Simulation summary

When a neutral O vacancy (site 4 of 4) in Mg₄SnSiO₈ (#156) (42-atom cell, from the pure elements) is calculated with DFT (PBEsol), the formation energy is 3.21 eV.
When the (010) surface of Sr2IrAuIn4 (Amm2) (11.2 Å film) is calculated with r2SCAN+SOC, the work function is 3.57 eV.
When La₃AuAl₃ (#12) is calculated with DFT (PBEsol), the density of states within about 0.4 eV of the Fermi level is 0.678 states/eV per atom.
When Mn incorporated on the Ti sublattice in Ti₂Nb₂C₃N (#166) (1 in 8) is calculated with HSE06 hybrid DFT, the density of states within about 0.4 eV of the Fermi level is 0.237 states/eV per atom.
When TiMnRh₂ (#123) is calculated with DFT (PBEsol), the density of states within about 0.2 eV of the Fermi level is 0.380 states/eV per atom, the mean Fermi velocity is 2.922 10⁵ m/s, the spin polarisation near the Fermi level is 4.52 %, the shear modulus (Hill average) is 80.18 GPa, the Young's modulus (Hill average) is 211.9 GPa and the elastic constant C11 is 280.2 GPa.
We ran DFT-LDA on Ba incorporated on the Sr sublattice in strontium tin oxide (#74) (25% Ba) and found that its median energy of the optical transitions is 8.139 eV.
We ran HISS on the (110) Ru₄PdSi₅ surface (#123) (6.2 Å film) and found that its density of states within about 0.2 eV of the Fermi level is 0.284 states/eV per atom.
We ran r2SCAN meta-GGA on Sb incorporated on the S sublattice (3-fold site) in Tl₂Cu₂ZrS₄ (#2) (1 in 12) and found that its lattice constant a is 3.802 Å, its lattice constant b is 7.177 Å, its lattice constant c is 7.791 Å, its mean distance from the doped site to its nearest neighbour is 2.592 Å and its change in volume per atom is 2.522 %.
When the (100) Ga₂AlN₂P surface (#44) (10.2 Å film) is calculated with HISS (remark: doubtful: it includes the strain energy of another functional's geometry), the surface energy is 1.02 J/m2.
When Y₂CuGa (#123) is calculated with BEEF-vdW, the density of states within about 0.4 eV of the Fermi level is 0.746 states/eV per atom.
When CdZnTe2 (Pmc21) is calculated with DFT (PBEsol), the formation energy is -0.38 eV/atom.
When neutral Zn on the Sn site (site 2 of 3) in Sr₂CaZn₃Sn₄ (#115) (30-atom cell) is calculated with MS-B86bl, the density of states within about 0.4 eV of the Fermi level is 0.317 states/eV per atom.
When the (101̄0) Al₃AsSb₂ surface (#186) (7.3 Å film) is calculated with DFT (PBEsol), the electron affinity is 4.07 eV.
We ran r2SCAN+SOC on the (112̄0) Y₂RhZn₆ surface (#164) (11.1 Å film) and found that its work function is 4.09 eV.
When neutral Sc on the Ir site in Sc₄IrAl₃ (#47) (32-atom cell, from the pure elements) is calculated with r2SCAN meta-GGA, the formation energy is 3.11 eV.
When Hg₂ZnTe₃ (#156) is calculated with r2SCAN meta-GGA, the lattice constant a is 4.536 Å and the lattice constant c is 11.15 Å.
We ran DFT (PBEsol) on UPTe (I4/mmm) and found that its density of states within about 0.4 eV of the Fermi level is 2.010 states/eV per atom, its spin polarisation near the Fermi level is 62.59 % and its largest spin moment on one atom is 1.319 μB. When it is measured, the ordered moment is 1.44 μB (for U, 4.2 K, neutron powder diffraction).
We ran vdW-DF-cx on the (100) surface of Ba5Sr4 (I4/mmm) (21.5 Å film) and found that its density of states within about 0.2 eV of the Fermi level is 0.811 states/eV per atom.
We ran DFT-LDA on a neutral Zn vacancy (5-fold site) in Sr₂Zn₃Ga₄Si (#115) (30-atom cell, from the pure elements) (remark: doubtful: it includes the strain energy of another functional's geometry) and found that its formation energy is 1.00 eV.
We ran BEEF-vdW on Zr substituting for La in LaIrPdAs2 (P4/nmm) (1 in 8) and found that its density of states within about 0.4 eV of the Fermi level is 0.466 states/eV per atom.
We ran SevenNet-l3i5 (machine-learned potential) on Hf incorporated on the Ti sublattice in TiNi₇ (#225) (1 in 4) and found that its substitution energy is -0.12 eV.
When LaSeS (#8) is calculated with HSE06 hybrid DFT, the formation energy is -1.97 eV/atom.
We ran mBEEF on Ag₂SiSeTe₂ (#36) (remark: doubtful: it includes the strain energy of another functional's geometry) and found that its formation energy is -0.17 eV/atom.
We ran DFT (PBEsol) on HfTiC₂ (#160) and found that its formation energy is -0.92 eV/atom.